First-principles data

monoclinic intermetallic Ti₄Mo₃ (Cm, no. 8) was studied in PET-MAD-S 1.6 (machine-learned potential), where its volume equals 16.4 Å³/atom.
Within LDA, C12H16Cl2AuN4O8 (P-1) is found to have a volume of 9.0 Å³/atom.
Within r2SCAN, trigonal intermetallic IrCo₅Ni₄ (P3m1, no. 156) is found to have a volume of 11.2 Å³/atom.
Within PET-OMAD-S (machine-learned potential), triclinic niobium vanadium oxide (Nb₃VO₁₀) (P1, no. 1) ((001) biaxial strain, ε = +1.6%) is found to have a volume of 11.8 Å³/atom.
As measured, IrS2 (Pnma) has a volume of 16.54 Å³/atom (diffraction). Within TM, IrS2 (P42/mnm) is found to have a volume of 17.4 Å³/atom.
Within PBEsol, tetragonal intermetallic La₂Pd₂In (P4/mbm, no. 127) is found to have a volume of 23.9 Å³/atom.
Within MS-B86bl, tetragonal intermetallic Pd₂NiGa (P4/mmm, no. 123) is found to have a volume of 13.5 Å³/atom.
Within r2SCAN, tetragonal intermetallic Y₄HfRh₅ (P4/mmm, no. 123) (+0.5% [001] uniaxial strain) is found to have a volume of 19.4 Å³/atom.
Within r2SCAN, orthorhombic intermetallic Ti₂NiAl₃ (Cmmm, no. 65) is found to have a volume of 14.7 Å³/atom.
rhombohedral intermetallic NiFe₃ (R3̄m, no. 166) was studied in PBEsol, where its volume equals 11.0 Å³/atom.
Experimentally, FeS (P-62c) has a volume of 15.08 Å³/atom (294 K, diffraction). Within PBEsol, hexagonal iron monosulfide (P6₃/mmc, no. 194) is found to have a volume of 11.7 Å³/atom.
monoclinic La₈As₂Te₄SeS (C2/m, no. 12) was studied in HSE06, where its volume equals 30.8 Å³/atom.